First-principles data

formula & space group & experiment & functional & atomic volume [Å³/atom] \\
\hline
LaYTe$_3$ & Fddd & - & HSE06 & 37.9 \\
Sc$_4$O$_5$ & I4/m & - & r2SCAN & 11.6 \\
InNb$_3$O$_9$ & Cc & - & r2SCAN+rVV10 & 12.2 \\
TiV$_2$O$_4$ & P-1 & - & r2SCANh & 10.4 \\
Ti3NbAl2C2 & P3m1 & - & r2SCAN & 14.0 \\
GaCrO3 & R-3 & - & r2SCAN+U & 9.7 \\
ZnHf$_4$N$_3$ & P6$_3$/mmc & - & r2SCANh & 13.5 \\
MgAl8 & I4/mmm & - & r2SCAN+rVV10 & 16.5 \\
Sr$_2$Cu$_2$CoO$_2$Se$_2$ & I4/mmm & volume 16.72 Å³/atom (298 K, diffraction) & r2SCAN+rVV10 & 16.3 \\
MgCdGe$_2$P$_4$ & I-4 & - & HSE06 & 22.2 \\
Mg$_2$CdTeSe$_2$ & P6$_3$mc & - & r2SCAN+rVV10 & 28.9 \\
ZrNbO$_4$F & Cc & - & r2SCAN & 12.9 \\
RbIO4 & I41/a & volume 19.04 Å³/atom (diffraction) & HSE06 & 19.8 \\
rhombohedral ErSe3Tl3 & R-3, rhombohedral & - & r2SCAN & 32.2 \\
Pt5GeP & P4/mmm & - & r2SCAN & 15.3 \\
LaGaSe$_2$ & P2$_1$/m & - & r2SCAN & 25.0 \\
Ti$_5$Hg$_3$ & Cmmm & - & r2SCAN & 18.3 \\
Cu8Ge & Cmcm & - & r2SCAN+rVV10 & 11.7 \\
MgAl & P4/mmm & - & r2SCAN & 18.9 \\
Rb$_2$Mo$_3$O$_{10}$ & C2/c & - & HSE06 & 18.4 \\
NiBi3 & Im-3 & - & r2SCAN+rVV10 & 27.1 \\
Sb$_2$O(SO$_4$)$_2$ & P4$_1$2$_1$2 & volume 14.23 Å³/atom (diffraction) & r2SCAN+rVV10 & 14.0 \\
BaZn & Pm-3m & - & r2SCAN & 34.0 \\
ErCoSi & Pnma & - & r2SCAN & 16.2 \\